First-principles data

AlBN2 (010) surface (No. 26), film thickness 15.0 Å by GGA-PBEsol -> mean NN distance 1.656 Å, slab thickness between the outermost nuclei 13.17 Å, minimum distance between any two atoms 1.557 Å
CaAl2PbSi (11-20) surface (No. 156), film thickness 6.5 Å by revPBE (remark: doubtful: it includes the strain energy of another functional's geometry) -> specific surface energy 0.54 J m⁻²
In4Ga2Al2Sb3As5 (No. 38) by MACE-MPA-0 (machine-learned potential) -> formation enthalpy -0.23 eV atom⁻¹
orthorhombic NiGe (Pnma) by DFT-LDA -> DOS near EF (about ±0.4 eV) 0.302 states/eV per atom
Si3Ge3N8 (No. 166) by rSCAN -> calculated bandgap 2.11 eV
Td-tantalum iridium telluride, sheet, 1-layer by DFT-LDA (remark: doubtful: it includes the strain energy of another functional's geometry) -> formation enthalpy -0.16 eV atom⁻¹
2H-gallium(II) sulfide, sheet, 2 layers thick by HSE06@PBE -> EA 3.63 eV
Sb2Se3 (Pnma), sheet, 1 layer by PBEsol+D3 -> EA 4.39 eV [expt.: Sb2Se3 (Pnma): electron affinity 4.15 eV]
scandium nitride (ScN), (110) film, ≈10 Å thick, Sc → Ta substitution at the outermost Sc sites by DFT-LDA -> WF 4.37 eV
Al2NP (11-20) surface (No. 160), film thickness 8.6 Å by GGA-PBEsol -> IP 5.00 eV
Sc4GeTe7 (No. 164), iodine at the tellurium position (site 4 of 4), 1 out of 21 by r2SCAN+rVV10 (remark: doubtful: the moment doesn't fit the electron count, so bands are partly filled on this k-mesh) -> net spin magnetic moment per cell 0.625 μB, highest spin magnetic moment among all atomic sites 0.065 μB
Ta, (110) film, about 14 Å thick, with Au for the outermost Ta by GGA-PBEsol -> WF 4.47 eV
Ge4SSe3 (No. 26), sheet, 2 layers thick by HSE06@PBE -> calculated bandgap 1.59 eV [expt.: GeS0.25Se0.75 (alloy, Pnma): band gap 1.27 eV (nanostructure, diffuse reflectance)]
gallium arsenide (GaAs), (110) film, ≈8 Å thick, As → Sb substitution at the outermost As sites by MS2 -> IP 4.56 eV
quartz-type beryllium fluoride (No. 152), gallium at the beryllium position, 1 out of 9 by GGA-PBE (remark: doubtful) -> ΔE_sub 4.38 eV
CdI2-type magnesium iodide, sheet, 2 layers thick by LDA (VWN) -> calculated bandgap 3.47 eV
tungsten phosphide (WP) (No. 187) by rVV10 -> DOS near EF (about ±0.2 eV) 0.379 states/eV per atom, average Fermi velocity 6.836 10⁵ m/s
Ni2HfTiO6 (No. 146) by GGA-PBE -> formation enthalpy -2.14 eV atom⁻¹
Au4O3S3 (100) surface (No. 5), film thickness 17.1 Å by GGA-PBEsol -> IP 5.78 eV
Os3Sn15O14 (No. 8), neutral vacant tin site (site 5 of 11), 32-atom simulation cell, with respect to the elemental phases by r²SCAN -> formation enthalpy 4.94 eV
Ag2S (Cmcm), (010) surface, 6.9 Å film by HSE06@PBE -> calculated minimum vertical band gap 2.985 eV [expt.: bulk Ag2S (monoclinic, P21/c): band gap 1.0 eV]
Ge2SiN4 (No. 9) by GGA-PBE -> lattice parameter a 6.787 Å, unit-cell edge length b 9.525 Å, lattice parameter c 5.834 Å
ZrTiSi4 (No. 13) by GGA-PBEsol -> lattice parameter a 4.873 Å, unit-cell edge length b 8.721 Å, lattice parameter c 4.873 Å
Ti3VO8 (No. 8) by GGA-PBE -> incompressibility 171 GPa